Simulation summary

At the vdW-DF-cx level, KCrF2Cl2 [P4/mmm] (remark: not the ground state) shows a net spin moment of 0.50 μ_B/atom.

According to r2SCAN, FeNiCu2 [I-4m2] has a net spin moment of 0.97 μ_B/atom.

According to r2SCAN, MnCu3Te2Se2 [Cmm2] has a net spin moment of 0.28 μ_B/atom.

At the LDA level, Fe5Al3 [Cmmm] (uniaxial [001] strain of +1.5%) shows a net spin moment of 0.39 μ_B/atom.

At the PBEsol level, MnFe6Ni [Pmm2] shows a net spin moment of 1.93 μ_B/atom.

At the LDA level, MnRuCl6 [C2/m] shows a net spin moment of 0.78 μ_B/atom.

At the PBEsol level, Ag2Cr3TaS8 [R-3m] (spins parallel) shows a net spin moment of 0.64 μ_B/atom.

According to HSEsol, ordered FeSi0.5Ge0.5 [P21] has a net spin moment of 0.97 μ_B/atom. As measured, FeSi0.5Ge0.5 (alloy, P213) has a saturation moment per atom of 0.1 μB (polycrystal, spontaneous moment).

According to r2SCAN, ordered FeI2.5Br0.5 [Cm] has a net spin moment of 1.25 μ_B/atom.

At the LDA+SOC level, Fe2Si [P-3m1] (uniaxial [0001] strain of -1.6%) shows a net spin moment of 0.64 μ_B/atom.

According to PBEsol, Fe9Al2Ga [C2/c] has a net spin moment of 1.46 μ_B/atom.

At the LDA level, MnNi2Al4 [R-3m] shows a net spin moment of 0.24 μ_B/atom.

According to PBEsol, Mn2CoIn [F-43m] (-1.2% biaxial strain in the (001) plane) (remark: doubtful) has a net spin moment of 0.48 μ_B/atom. Experiment gives unstrained Mn2CoIn (F-43m) a saturation moment per atom of 0.475 μB (polycrystal, 5 K, SQUID).

At the HSE06 level, MgTaCo2 [Fm-3m] (at the lattice parameters of MgTaIr2) shows a net spin moment of 0.71 μ_B/atom.

According to PBEsol, HfMnPtRh [F-43m] has a net spin moment of 1.09 μ_B/atom.

At the v2-sregTM level, URuGa5 [P4/mmm] (remark: not the ground state; doubtful: the run may have ended in a false, metastable or unconverged electronic or spin state) shows a net spin moment of 0.27 μ_B/atom.

At the LDA level, Ba2LaRuO6 [P-1] shows a net spin moment of 0.29 μ_B/atom.

According to optB86b-vdW, C10H12Br2CuN4O2 [P-1] (pressurized to 1 GPa) has a net spin moment of 0.03 μ_B/atom.

According to HSE06, TaWCo3Cu [R3m] has a net spin moment of 1.29 μ_B/atom.

At the HSE06 level, Mg6MnAs2 [P-62c] (remark: not the ground state) shows a net spin moment of 0.42 μ_B/atom.

According to PBEsol, TiCo [Pm-3m] (remark: doubtful) has a net spin moment of 0.34 μ_B/atom.

At the r2SCAN level, Ba2PVN4 [P4mm] shows a net spin moment of 0.13 μ_B/atom.

At the r2SCAN level, KUCuS3 [Cmcm] (uniaxial [001] strain of +0.5%) shows a net spin moment of 0.33 μ_B/atom.

According to r2SCAN, ordered Mn3Si0.5Ge0.5C [I-42m] (under biaxial strain of +1% in the (001) plane) has a net spin moment of 1.49 μ_B/atom.

At the GAM level, Bi3RuSc2O9 [P-3m1] (at the lattice parameters of Bi3RuFe2O9) shows a net spin moment of 0.08 μ_B/atom.

At the LDA level, TaTiCo10 [Pmmm] shows a net spin moment of 0.81 μ_B/atom.

At the HSE06 level, BaScRhO6 [P-31c] (under biaxial strain of -1% in the (0001) plane) shows a net spin moment of 0.22 μ_B/atom.

According to HSE06, DyFe3B2 [P6/mmm] (remark: doubtful: a reported test of magnetic order or of stability may not show what is said of it) has a net spin moment of 1.90 μ_B/atom.

According to LDA, TiMoS2Te2 [P-6m2] (at the lattice parameters of ZrMoS2Te2) has a net spin moment of 0.00 μ_B/atom.

According to GAM, FeCu2 [Fmmm] ((001) plane strained biaxially by +1.5%, remaining dimensions unchanged) (remark: not the ground state) has a net spin moment of 0.00 μ_B/atom.

According to rVV10, CoPt5Zn4 [P4/mmm] has a net spin moment of 0.24 μ_B/atom.

According to PBEsol+SOC, Ti2MnF9 [P-3m1] has a net spin moment of 0.50 μ_B/atom.